Calculated properties

hexagonal GaInS$_3$ [P6$_1$], +2% isotropic strain within the (0001) plane by mBJ => calculated band-gap energy 3.3 eV; vs experimental value: unstrained GaInS3 (P61): band gap 2.73 eV (imaging spectroscopic ellipsometry)
monoclinic As$_2$Se$_3$ [C2/m], under uniaxial strain of -1% in the [010] direction by HSE06+D3 => calculated direct gap E$_g$,dir 1.172 eV, strain energy 0.699 meV/atom, stress along the uniaxial loading direction (positive for tension) -0.939 GPa; vs experimental value: unstrained As2Se3 (phase not stated): smallest direct gap 2.2 eV (single crystal, optical absorption and photoconduction)
orthorhombic MoNb$_2$O$_8$ [Cmm2] by HSE06 hybrid DFT (remark: doubtful: it includes the strain energy of another functional's geometry) => E$_f$ -2.5 eV atom⁻¹
triclinic Cu$_2$SiTe$_4$Zn [P1] by r2SCAN meta-GGA => median photon energy hν for optical transitions 3.619 eV, energy per atom referenced to the I$\bar{4}$2m atomic arrangement 4.860 meV/atom